With r²SCAN, we obtain for MnNi6Al (P4/mmm) a volume of 11.1 Å³/atom. Calculations on Eu₃PbO (Pm-3m) with r²SCAN yield a volume of 25.5 Å³/atom. With r²SCAN, we obtain for Heusler ScCu₂Al a volume of 14.6 Å³/atom. Calculations on Fe3Ga3Ge2 (P-1) with r²SCAN yield a volume of 14.1 Å³/atom. With r²SCAN, we obtain for HfPdAs (P-62m) a volume of 16.9 Å³/atom. With r²SCAN+U, we obtain for CuMg₂O₃ (Immm) a volume of 9.3 Å³/atom. With r²SCAN+rVV10, we obtain for TlGe₃SbTe₅ (Cm) a volume of 29.7 Å³/atom. As measured, CsSbSe2 (P21/c) has a volume of 35.65 Å³/atom (diffraction). With r²SCAN, we obtain for CsSbSe2 (P21/c) a volume of 36.9 Å³/atom.